First-principles data

At the B3LYP level, gamma-CuI (space group F-43m) shows a compression modulus of 31 GPa. In experiments on CuI (F-43m), the bulk modulus is 35.5 GPa.

At the DFT (LDA) level, A15 Mo3Si (space group Pm-3n) shows a compression modulus of 280 GPa.

According to r2SCAN0, C1b MnPtSn has a lattice constant a of 6.237 Å. When it is measured, a = 6.25 Å (cubic half-Heusler, 300 K, powder XRD).

At the rVV10 level, chalcostibite CuSbS2 (space group Pnma) shows an atomic volume of 21.9 Å³ per atom. In experiments on it, the volume is 20.70 Å³/atom (diffraction).

At the DFT-PBE level, NaCl-type neodymium nitride shows a lattice constant a of 5.167 Å. In the lab, it shows a = 5.132 Å (B1).

According to optB88-vdW, lithium lutetium fluoride (space group I4_1/a, #88) has an atomic volume of 11.7 Å³ per atom.

At the hybrid DFT (HSE06) level, Pb3Sc5 (space group P6_3/mcm, #193) shows an enthalpy of formation of -0.56 eV atom⁻¹. Measurements on Pb3Sc5 (P63/mcm) find a formation enthalpy of -490 kJ/mol (give or take 0.03, by direct synthesis calorimetry).

At the r2SCANh level, clinopyroxene calcium magnesium metasilicate shows an atomic volume of 10.9 Å³ per atom. In experiments on it, the volume is 10.97 Å³/atom (diffraction).

At the DFT-PBEsol level, RuO2 (space group Pa-3) shows a magnetic moment of 0.00 μB per atom.

At the vdW-DF2 level, tin niobate (space group C2/c, #15) shows an enthalpy of formation of -2.73 eV atom⁻¹.

According to LAK, YAg (space group Pm-3m) has a lattice constant a of 3.709 Å. When it is measured, a = 3.619 Å (300 K).

According to DFT-PBE, Pd2MnSn (space group Fm-3m) has a lattice constant a of 6.424 Å. When it is measured, a = 6.383 Å (polycrystal, X-ray diffraction).

According to revPBE, cubic Laves phase ytterbium dialuminide has an atomic volume of 20.9 Å³ per atom.

At the r2SCANh level, AsKSe2 (space group Cc, #9) shows a lattice constant a of 7.839 Å, a b-axis lattice constant of 10.787 Å, a cell length c of 12.728 Å and a lattice parameter β of 107.79 °.

At the vdW-DF2 level, chalcopyrite-type zinc silicon phosphide shows a lattice constant a of 5.534 Å and a cell length c of 10.727 Å. Experimentally, it has a = 5.4, c = 10.441 Å (chalcopyrite, 298 K).

At the r2SCAN+D4 level, alpha-TeO2 (space group P41212) shows an atomic volume of 14.7 Å³ per atom. Measurements on it find a volume of 14.70 Å³/atom (diffraction).

At the vdW-DF3-opt2 level, CuP2 (space group P21/c) shows an atomic volume of 16.1 Å³ per atom. Experiment gives it a volume of 16.14 Å³/atom (diffraction).

At the rVV10 level, nickel sulfate (space group Cmcm, #63) shows a spin magnetic moment μ_S on the nickel atom of 1.58 μ_B. Experiment gives it an ordered moment of 2.1 μB (CrVO4 type, for Ni, neutron diffraction).

According to r2SCAN+D3, tetragonal BaC2 (space group I4/mmm) has an enthalpy of formation of -0.08 eV atom⁻¹. When it is measured, the formation enthalpy is -17.7 kcal/mol (298 K).

At the DFT (r2SCAN) level, AsK3Se11Ta2 (space group Cc, #9) shows a theoretical VBM–CBM gap of 1.48 eV.

According to PBE0, EuP2Zn2 (space group P-3m1, #164) has a magnetic moment of 1.40 μB per atom. As measured, it has a saturation moment per atom of 1.36 μB (trigonal CaAl2Si2-type, single crystal, 2 K, SQUID magnetisation isotherm).

At the optB88-vdW level, Gd5Si3 (space group P6_3/mcm, #193) shows a magnetic moment of 4.60 μB per atom.

According to HSE06+D3, Heusler MnNi2Sn has an atomic volume of 13.3 Å³ per atom. When MnNi2Sn (Fm-3m) is measured, the volume is 13.91 Å³/atom (diffraction).

At the B3LYP level, In2BP3O12 (space group P63/m) (on the r2SCAN structure) shows a theoretical VBM–CBM gap of 6.29 eV.

At the CAM-B3LYP level, CuHgO6Se2 (space group P2_1/c, #14) (structure from r2SCAN relaxation) shows a theoretical VBM–CBM gap of 7.03 eV.

According to revPBE, Mo3O8Zn2 (space group P6_3mc, #186) has an enthalpy of formation of -1.65 eV atom⁻¹.

At the r2SCAN+rVV10 level, tetragonal thallium monosulfide (space group I4/mcm, #140) shows a theoretical VBM–CBM gap of 0.60 eV. Experimentally, it has a band gap of 0.9 eV.

At the r2SCAN+rVV10 level, B1 lithium fluoride shows a stiffness matrix element C33 of 147 GPa, a stiffness matrix element C44 of 68.2 GPa and a stiffness matrix element C66 of 68.2 GPa. Experimentally, it has a C44 of 62.8 GPa (single crystal, 300 K).

According to BLYP, potassium telluride (space group Fm-3m, #225) has an atomic volume of 48.6 Å³ per atom. Measurements on it find a volume of 46.50 Å³/atom (diffraction).

According to r2SCANh, BaLa2In2S7 (space group Pbam) has a theoretical VBM–CBM gap of 2.35 eV.

According to AM05, cubic spinel germanium nitride has a theoretical VBM–CBM gap of 2.17 eV.

According to PBE0, zirconium silicon sulfide (space group P4/nmm, #129) has an enthalpy of formation of -1.36 eV atom⁻¹.